Simulation summary

B3LYP run on cubic perovskite thallium manganese trichloride (remark: in its own antiferromagnetic order) finished: net spin moment = 0.00 μ_B/atom
DFT (r2SCAN) run on D03-ordered triiron aluminide finished: net spin moment = 1.86 μ_B/atom [experimental value: saturation moment per atom = 1.3 μB]
BLYP run on cubic cerium ruthenium phosphide (CeRu4P12) (Im-3) (remark: in its own antiferromagnetic order) finished: net spin moment = 0.00 μ_B/atom
revTPSS run on CeCo3B2 (P6/mmm) finished: net spin moment = 0.00 μ_B/atom
optB88-vdW run on brownmillerite-type dicalcium ferrite (remark: in its own antiferromagnetic order) finished: net spin moment = 0.00 μ_B/atom
RPBE run on tetragonal barium neodymium copper oxide (BaNd2CuO5) (P4/mbm) (remark: in its own antiferromagnetic order; 4f moments left out) finished: net spin moment = 0.00 μ_B/atom
revTPSS run on face-centered cubic palladium finished: net spin moment = 0.32 μ_B/atom
r²SCANh run on K3Mo10O30 (C2/m) finished: net spin moment = 0.02 μ_B/atom
PBE0 run on A15 Cr3Ga (Pm-3n) (remark: in its own antiferromagnetic order) finished: net spin moment = 0.00 μ_B/atom
r²SCAN+D4 run on rhombohedral LuCo3 intermetallic (R-3m) finished: net spin moment = 1.05 μ_B/atom
revPBE run on CdCl2-type nickel dichloride (R-3m) (remark: it relaxed far from the starting structure) finished: net spin moment = 0.67 μ_B/atom
RPBE run on hexagonal TiMn2 intermetallic (P63/mmc) finished: net spin moment = 0.29 μ_B/atom
AM05 run on trippkeite copper(II) metaarsenite (remark: in its own antiferromagnetic order) finished: net spin moment = 0.00 μ_B/atom [experimental value: net moment = 0.15 μB/atom (at 1.85 K, by SQUID magnetometry, on randomly oriented crystals)]
DFT (LDA) run on LiCa3OsO6 (R-3c) (remark: in its own antiferromagnetic order) finished: net spin moment = 0.00 μ_B/atom
B3LYP run on double perovskite barium nickel tungstate (remark: in its own antiferromagnetic order) finished: net spin moment = 0.00 μ_B/atom
vdW-DF2 run on C15 HfZn2 (Fd-3m) finished: net spin moment = 0.20 μ_B/atom